crystal & symmetry & system & theory & remark & result & experiment \\
\hline
Ru3CoAl4 & P4/mmm, No. 123 & Ni on the Co site (Ni_Co), on 1 of 4 sublattice sites & DFT (r2SCAN) & - & lattice parameter a 2.956 Å; c-axis lattice parameter 11.76 Å; average of the 8 shortest interatomic distances from the doping site 2.542 Å; ΔV_atom/V_atom 0.254 % & - \\
HfVGa & I4/mmm, No. 139 & Mn on the vanadium site (Mn_V), on 1 of 10 sublattice sites & DFT (r2SCAN) & - & lattice parameter a 3.689 Å; c-axis lattice parameter 14.59 Å; average of the 8 shortest interatomic distances from the doping site 2.552 Å; ΔV_atom/V_atom -0.808 % & - \\
Rh4PdAl5 & P4/mmm, No. 123 & - & DFT (r2SCAN) & - & lattice parameter a 2.952 Å; c-axis lattice parameter 15.41 Å & - \\
zinc molybdenum oxide (ZnMoO4) & P2/c, No. 13 & S on the O site (S_O) (3-fold site), on 1 of 32 sublattice sites & DFT (r2SCAN) & - & lattice parameter a 4.729 Å; lattice constant b 5.799 Å; c-axis lattice parameter 4.903 Å; average of the 3 shortest interatomic distances from the doping site 2.331 Å; ΔV_atom/V_atom 2.794 % & - \\
Mg7Sb & Fm-3m, No. 225 & Li on the Mg site (Li_Mg) (next to 12 Mg), on 1 of 28 sublattice sites & DFT (r2SCAN) & - & lattice parameter a 8.952 Å; average of the 12 shortest interatomic distances from the doping site 3.146 Å; ΔV_atom/V_atom -0.360 % & - \\
MoNbAs3 & C2/m, No. 12 & Si on the As site (Si_As) (next to 3 Mo and 1 Nb), on 1 of 18 sublattice sites & DFT (r2SCAN) & - & lattice parameter a 13.89 Å; lattice constant b 3.300 Å; c-axis lattice parameter 10.02 Å; average of the 4 shortest interatomic distances from the doping site 2.546 Å; ΔV_atom/V_atom -0.681 % & - \\
ordered In0.75Ga0.25Se & P3m1, No. 156 & Pb on the Ga site (Pb_Ga), on 1 of 4 sublattice sites & r2SCAN+D3(BJ) & - & lattice parameter a 4.001 Å; c-axis lattice parameter 16.71 Å; average of the 4 shortest interatomic distances from the doping site 2.844 Å; ΔV_atom/V_atom 2.464 % & - \\
Pt5NiGeSi2 & I-4m2 & - & DFT (r2SCAN) & - & lattice parameter a 3.912 Å; c-axis lattice parameter 18.08 Å; density ρ 13.96 g cm⁻³; nearest-neighbor distance averaged over all atoms 2.439 Å; shortest interatomic distance d_min 2.409 Å & - \\
Mo2CrRuN4 & P-3m1, No. 164 & Cl on the N site (Cl_N) (next to 3 Mo and 3 Ru), on 1 of 16 sublattice sites & DFT (r2SCAN) & - & lattice parameter a 2.871 Å; c-axis lattice parameter 11.85 Å; average of the 6 shortest interatomic distances from the doping site 2.566 Å; ΔV_atom/V_atom 11.26 % & - \\
Sr3Bi2 & R-3 & Te substituting for Bi, 8.33% Te & DFT (r2SCAN) & - & lattice parameter a 9.904 Å; c-axis lattice parameter 21.24 Å; average of the 8 shortest interatomic distances from the doping site 3.549 Å; ΔV_atom/V_atom -0.922 % & - \\
Cu2CdSnTe4 & I-42m & Pt substituting for Cd, 1 in 4 & DFT (r2SCAN) & - & lattice parameter a 6.205 Å; c-axis lattice parameter 12.33 Å; average of the 4 shortest interatomic distances from the doping site 2.611 Å; ΔV_atom/V_atom -1.880 % & - \\
vacancy-ordered double perovskite rubidium hexabromostannate(IV) & Fm-3m, No. 225 & - & DFT-PBEsol & - & lattice parameter a 10.63 Å; density ρ 4.256 g cm⁻³; nearest-neighbor distance averaged over all atoms 2.870 Å; average distance from Rb to its 12 nearest neighbors 3.757 Å & a = 10.577 Å (single crystal, 101 K, single-crystal X-ray diffraction) \\
BaNiSe2O8 & R-3, No. 148 & - & DFT (r2SCAN) & - & lattice parameter a 4.994 Å; c-axis lattice parameter 22.60 Å & - \\
rock-salt tin(II) selenide & - & As on the Sn site (As_Sn), on 1 of 16 sublattice sites & DFT (r2SCAN) & doubtful: the cells may differ in a second way, such as a distortion that only some of them made, so their differences needn't come from the stated change & lattice parameter a 6.062 Å; average of the 6 shortest interatomic distances from the doping site 3.008 Å; ΔV_atom/V_atom 1.811 % & - \\
zinc-blende CdS & F-43m & Ge substituting for Cd, 1 in 16 & DFT (r2SCAN) & - & lattice parameter a 5.899 Å; average of the 4 shortest interatomic distances from the doping site 2.603 Å; ΔV_atom/V_atom 0.590 % & - \\
NaNiSO4F & C2/c, No. 15 & - & DFT (r2SCAN) & not the ground state & lattice parameter a 6.581 Å; lattice constant b 8.524 Å; c-axis lattice parameter 7.080 Å & - \\
UCuP2 & I4/mmm & As substituting for P (4-fold site), 5% As & DFT-PBEsol & - & lattice parameter a 3.731 Å; c-axis lattice parameter 18.24 Å; average of the 4 shortest interatomic distances from the doping site 2.466 Å; ΔV_atom/V_atom 0.703 % & - \\
MgCd6ZnSe8 & P-42m & - & DFT (r2SCAN) & - & lattice parameter a 6.051 Å; c-axis lattice parameter 12.10 Å & - \\
In2Ga6As5Sb3 & P3m1, No. 156 & P on the As site (P_As) (site 3 of 5), on 1 of 15 sublattice sites & DFT (r2SCAN) & - & lattice parameter a 4.181 Å; c-axis lattice parameter 27.85 Å; average of the 4 shortest interatomic distances from the doping site 2.446 Å; ΔV_atom/V_atom -0.466 % & - \\
CaTaAs2 & R-3m & Ba substituting for Ca, 1 in 7 & DFT (r2SCAN) & - & lattice parameter a 3.805 Å; c-axis lattice parameter 20.72 Å; average of the 6 shortest interatomic distances from the doping site 3.063 Å; ΔV_atom/V_atom 2.613 % & - \\
MgAg2SnSe4 & I-4, No. 82 & Hg on the Ag site (Hg_Ag) (site 2 of 2), on 1 of 8 sublattice sites & DFT (r2SCAN) & - & lattice parameter a 6.145 Å; c-axis lattice parameter 11.78 Å; average of the 4 shortest interatomic distances from the doping site 2.710 Å; ΔV_atom/V_atom 1.403 % & - \\
BaTa6O16 & Amm2 & P substituting for O (site 10 of 10), 6.25% P & hybrid DFT (HSE06) & - & lattice parameter a 3.858 Å; lattice constant b 10.18 Å; c-axis lattice parameter 16.06 Å; average of the 3 shortest interatomic distances from the doping site 2.560 Å; ΔV_atom/V_atom 4.873 % & - \\
awaruite (Ni3Fe) & - & Na on the Ni site (Na_Ni), on 1 of 24 sublattice sites & DFT (r2SCAN) & - & lattice parameter a 3.536 Å; average of the 12 shortest interatomic distances from the doping site 2.571 Å; ΔV_atom/V_atom 1.924 % & - \\
BaAgSF & P4/nmm, No. 129 & As on the S site (As_S), on 1 of 8 sublattice sites & DFT (r2SCAN) & - & lattice parameter a 4.259 Å; c-axis lattice parameter 9.397 Å; average of the 4 shortest interatomic distances from the doping site 2.627 Å; ΔV_atom/V_atom 0.987 % & - \\